Simulation summary

Task: estimate the PET-MAD-S 1.6 (machine-learned potential) result for Pd5AuBi (P4/mmm).
Answer: arithmetic mean of the Voigt and Reuss shear moduli 38.32 GPa, E_VRH 104.9 GPa, C11 166.6 GPa, C12 111.4 GPa, C13 119.0 GPa and C33 170.9 GPa

Task: estimate the DFT (PBEsol) result for Mg2Hf2Ti (I4/mmm, tetragonal).
Answer: volume 20.6 A^3/atom

Task: estimate the HSE06+D3 result for C5FeO5 (C2/c, monoclinic) (1 GPa).
Answer: theoretical minimum direct band gap 4.868 eV

Q: What does PET-OMAD-S (machine-learned potential) give for CsPdC2N2Br (I4/mmm, tetragonal) (4 GPa)?
A: The volume is 20.7 A^3/atom.

Task: estimate the HSE06 hybrid DFT result for HfNb3Pt8 (Immm, orthorhombic).
Answer: electronic density of states near the Fermi level (within about 0.4 eV) 0.279 states/eV per atom

Task: estimate the HSE06+D3 result for AlAsSe (P21/m, monoclinic).
Answer: theoretical band gap 1.79 eV

Q: What does rVV10 give for C4H8CuN2O4 (P21/c, monoclinic) (2 GPa)?
A: The volume is 7.8 A^3/atom.
In the lab, C4H8CuN2O4 (P21/c) at ambient pressure shows a volume of 8.43 Å³/atom (298 K, diffraction).

Q: What does DFT (PBEsol) give for Ti4Co3IrP4 (P-43m, cubic) (with the lattice vectors of Ti4Co3IrAs4)?
A: The median of the energy distribution of optical transitions is 3.150 eV.

Q: What does DFT (PBEsol) give for ordered PtIn0.75Al0.25 (I4/mmm, tetragonal)?
A: The D_calc is 14.29 g/cm³, the average nearest-neighbour interatomic distance is 2.754 Å, the unit-cell parameter a is 4.461 Å, the lattice parameter c is 13.45 Å and the average distance from the Al site to its 8 nearest neighbors is 2.717 Å.

Q: What does r2SCAN meta-GGA give for HfGeSi2O8 (P3, trigonal) (+0.8% isotropic strain within the (0001) plane)?
A: The CBM effective mass is 0.62 mₑ.

Q: What does PET-OMAD-S (machine-learned potential) give for ordered Ga0.2Al0.8As (I-4m2, tetragonal) ([110] axis strained uniaxially by -1%)?
A: The energy relative to the unstrained structure is 0.436 meV/atom and the uniaxial stress (tension positive) is -0.620 GPa.

Task: estimate the EV93 result for Cr3Fe2Co2 (Cm).
Answer: magnetic moment 1.04 Bohr magnetons per atom